How well do first-principles methods describe GdSF (P4/nmm)?

Lattice constant a
- calculated, DFT (PBEsol): 3.791 Å
- experiment: 3.834 Å (single crystal, 293 K, single-crystal X-ray diffraction)

Volume
- calculated, r²SCAN+rVV10: 16.62 Å³/atom
- calculated, DFT (PBEsol): 16.3 Å³/atom
- calculated, DFT (r2SCAN): 16.82 Å³/atom
- calculated, MACE-MPA-0 (machine-learned potential): 17.24 Å³/atom
- calculated, SevenNet-l3i5+D3(BJ) (machine-learned potential): 16.6 Å³/atom
- calculated, DFT (PBE): 17.08 Å³/atom
- calculated, hybrid DFT (HSE06): 16.85 Å³/atom
- calculated, vdW-DF2: 18.08 Å³/atom
- experiment: 16.75 Å³/atom (diffraction)

Band gap
- calculated, B3LYP: 2.36 eV
- calculated, DFT (r2SCAN): 1.45 eV
- calculated, DFT (LDA): 0.83 eV
- calculated, r²SCAN+SOC: 1.31 eV
- calculated, vdW-DF2: 0.99 eV
- calculated, hybrid DFT (HSE06): 1.91 eV
- calculated, r²SCAN+rVV10: 1.38 eV
- calculated, DFT (PBEsol): 0.89 eV
- calculated, PBEsol+U: 0.84 eV
- calculated, DFT (PBE): 1.29 eV
- calculated, B3PW91: 2.23 eV
- calculated, TASK: 1.90 eV
- calculated, HSE06+SOC: 1.74 eV
- experiment: 2.53 eV (optical absorption edge)

Lattice constant c
- calculated, DFT (PBEsol): 6.809 Å
- experiment: 6.852 Å (single crystal, 293 K, single-crystal X-ray diffraction)

Density
- calculated, DFT (r2SCAN): 6.86 g/cm³
- calculated, r²SCAN+rVV10: 6.94 g/cm³
- calculated, DFT (PBE): 6.75 g/cm³
- calculated, DFT (PBEsol): 7.07 g/cm³
- experiment: 6.85 g/cm³ (tetragonal PbFCl type, X-ray density)